DFT results

| Formula | Symmetry | System | Method | Remark | Result | observed |
|---|---|---|---|---|---|---|
| Sc8Te | I4/mmm | - | r²SCAN+rVV10 | - | elongation of the equilibrium crystal shape 1.05; particle flatness (Wulff model) 1; weighted surface energy of the Wulff shape 1.04 J/m²; formation energy ΔEf for a 5 nm crystallite 0.017 eV atom⁻¹; sphericity Ψ of the equilibrium particle shape 0.92 | - |
| Ca7Sb3O2 | I4/mmm | (001) facet | r2SCAN meta-GGA | on the Ca2O side of (001), next to Ca | kinetic barrier to dissociative adsorption of CH4 gas with the r2SCAN meta-GGA 1.022 eV; CH4 dissociated-state energy with the fragments next to each other (r2SCAN meta-GGA) -0.57 eV; r2SCAN transition-state energy for CH4 dissociation 1.02 eV | - |
| VW3 | Fm-3m | - | r2SCAN meta-GGA | - | E_f -0.09 eV atom⁻¹ | - |
| CdAu2SnTe2Se2 | C2 | - | HSE06 with spin-orbit coupling where it matters, averaged at 300 K, over all directions | - | average effective mass of holes with the HSE06 hybrid functional 0.69 m₀ | - |
| monoclinic GaAlO3 | C2/m | - | r²SCAN+rVV10 | - | ρ 4.83 g/cm^3; atomization energy per atom 5.79 eV atom⁻¹ | - |
| ScTe5 | Cmcm | (010) surface | the study of adsorption in HSE06 (starting from r²SCAN+rVV10's structures) | - | energy of hydrogen adsorption with the Heyd–Scuseria–Ernzerhof (HSE06) functional 0.51 eV | - |
| Mg2Rh5GeB2 | P4/mbm | - | r2SCAN meta-GGA | - | net magnetization 0.00 μ_B/atom | - |
| Ni6InTe2 | I4mm | - | DFT-LDA | - | average volume per atom 14.3 Å³/atom | - |
| TiGeSi | Cmcm | (010) facet, slab: large | learned potential, on a structure that it relaxed and DFT didn't | - | E_ads(O) from an ML potential on its own relaxed geometry without DFT relaxation 0.21 eV | - |
| DyPd5Ga | P4/mmm | - | r2SCAN meta-GGA | - | shear modulus 50 GPa; Young's modulus E 134 GPa | - |
| PbPo | Fm-3m | - | optB86b-vdW | - | average volume per atom 36.5 Å³/atom | volume 35.77 Å³/atom (diffraction) |
| Th3Pd4 | R-3 | (10-10) facet | r²SCAN+rVV10 | - | work function φ 3.17 eV | - |